Computed values

Formula	Symmetry	Case	Method	Result	experiment
La<sub>3</sub>AlSe<sub>6</sub>	Cmc2<sub>1</sub>, no. 36	(2 2 1) face	r²SCAN	surface energy σ 0.50 J m⁻²	-
rhombohedral LaOF	-	-	HSE06	calculated smallest direct band-gap energy E<sub>g</sub>,dir 5.86 eV	-
Sn2Sb2Te4Se	P-3m1	-	the study of doping limits (r2SCAN+rVV10, against HSE06's band edges)	n-type doping limit below the CBM 0.389 eV; E<sub>pin</sub>(p-type) − E<sub>VBM</sub> -0.36 eV	-
SrAl<sub>2</sub>Te<sub>2</sub>Se<sub>2</sub>	Cccm, no. 66	-	r2SCAN+rVV10	ΔE vs. competing phases 20 meV/atom; atomisation energy per atom 4.05 eV/atom	-
kesterite-type Cu<sub>2</sub>HgSnSe<sub>4</sub>	-	-	r2SCAN+rVV10	average volume per atom 24.3 Å^3/atom	Cu2HgSnSe4 (I-42m): volume = 24.25 Å³/atom (diffraction)
SiTeS	P2<sub>1</sub>/c, no. 14	(1 0 0) face	band alignment in G0W0 (on r2SCAN's bands)	G₀W₀ ionization energy (IE) of the lowest-energy facet 6.70 eV; G0W0 electron affinity of the most stable surface 3.43 eV	-
V<sub>6</sub>CoPd	Pm-3, no. 200	-	r²SCAN	net magnetic moment μ 0.09 μB per atom	-
Cu<sub>2</sub>MgTe<sub>2</sub>	R-3m, no. 166	spin-restricted	r2SCAN+rVV10	crystal density 6.23 g/cm^3; atomisation energy per atom 3.41 eV/atom	-
Al<sub>5</sub>C<sub>3</sub>N	P6<sub>3</sub>mc, no. 186	-	the study of doping limits (r2SCAN+rVV10, against HSE06's band edges)	n-type doping limit below the CBM 0.47 eV; E<sub>pin</sub>(p-type) − E<sub>VBM</sub> 1.18 eV	-
Ca5Zn6	Cmmm	-	r²SCAN	B<sub>0</sub> 36 GPa	-
dolomite-type MgSn(BO<sub>3</sub>)<sub>2</sub>	-	-	r²SCAN	B<sub>0</sub> 154 GPa	-
Cs<sub>2</sub>Te<sub>4</sub>O<sub>9</sub>	I-42d, no. 122	-	a learned potential, harmonic, on a structure that the potential relaxed and DFT didn't	lowest zone-center optical phonon frequency (MLIP, imaginary shown as negative) 20 cm-1; MLIP highest zone-center phonon frequency without the non-analytical correction 812 cm-1; lowest vibrational wavenumber among modes that double the unit cell (machine-learned force field, negative when imaginary) -12 cm-1; most negative phonon frequency (MLIP, 0 if no imaginary modes) -12 cm-1; highest phonon wavenumber calculated with a machine-learning force field 814 cm-1	-
Mg<sub>4</sub>TeSe<sub>2</sub>S	P-4m2, no. 115	-	vdW-DF3-opt2	net magnetic moment μ 0.00 μB per atom	-
G-type La<sub>2</sub>Si<sub>2</sub>O<sub>7</sub>	-	-	DD-r2SCANH with spin-orbit coupling	DD-r²SCANH E<sub>g</sub>(min. direct) − E<sub>g</sub>(fundamental) 0.00 eV	-
Ca<sub>2</sub>TiO<sub>4</sub>	I4/mmm, no. 139	-	HSE06	average volume per atom 12.3 Å^3/atom	-
Cd<sub>5</sub>Sn	P-6m2, no. 187	-	r2SCAN+rVV10	calculated band gap 0.00 eV	-
W3Cr5	Amm2	-	r²SCAN	mean formation energy of a set of vacancies 3.02 eV	-
CrRu<sub>3</sub>	P6<sub>3</sub>/mmc, no. 194	-	r²SCAN	average volume per atom 13.4 Å^3/atom	-
Sm<sub>2</sub>(SeO<sub>3</sub>)<sub>3</sub>	P-1, no. 2	(1 1 1) face	r²SCAN	surface energy σ 0.38 J m⁻²	-
RbGdCdSe<sub>3</sub>	Cmcm, no. 63	-	mBJ	calculated offset of the smallest direct gap above E<sub>g</sub> from the modified Becke–Johnson (mBJ) potential 0.00 eV	-
SrLaZnRuO6	Pc	-	r²SCAN	ΔG(*OH) -0.12 eV; O₂ evolution overvoltage 1.12 V; reaction free energy of the OH* → O* step 1.41 eV; absolute deviation of ΔG_O − ΔG_OH from 1.6 eV 0.19 eV	-
CsSrAsTe<sub>3</sub>	P2<sub>1</sub>/c, no. 14	(1 0 0) face	r2SCAN+rVV10	ionization energy 3.72 eV	-
HfNbO4	I41md	-	r2SCAN, with faces that a learned potential relaxed and DFT didn't	energy of formation of a 5 nm nanocrystal based on surface slabs optimised with an ML potential instead of DFT -3.075 eV/atom	-
Cu<sub>8</sub>In<sub>7</sub>AlSe<sub>8</sub>S<sub>8</sub>	C2, no. 5	-	HSEsol	net magnetic moment μ 0.00 μB per atom	-
InSb<sub>2</sub>Se	P-1, no. 2	-	DD-RSH-CAM with spin-orbit coupling	calculated band gap 0.86 eV	-
Ga<sub>7</sub>Al<sub>24</sub>RuN<sub>32</sub>	Cm, no. 8	(0 1 0) face	r²SCAN	surface energy σ 2.25 J m⁻²	-
Ba6Bi13Se26	Pm	-	r2SCAN+rVV10	average volume per atom 30.2 Å^3/atom	-
Ir<sub>2</sub>Pd	P-3m1, no. 164	(0001) face	r²SCAN	surface energy σ 1.93 J m⁻²	-
ScTa<sub>63</sub>N<sub>64</sub>	Fm-3m, no. 225	-	r²SCAN	average volume per atom 10.7 Å^3/atom	-
CuInSeS	I2<sub>1</sub>2<sub>1</sub>2<sub>1</sub>, no. 24	(1 1 0) face	r2SCAN+rVV10	surface energy σ 0.60 J m⁻²	-
KCo(C<sub>2</sub>H<sub>8</sub>N<sub>2</sub>)(CO<sub>3</sub>)<sub>2</sub>·H<sub>2</sub>O	P2/c, no. 13	-	r2SCAN+U+rVV10	ΔH<sub>f</sub> -0.90 eV/atom	-
MnIr3Al4	Pmmm	(112) surface	r²SCAN	surface energy σ 1.74 J m⁻²	-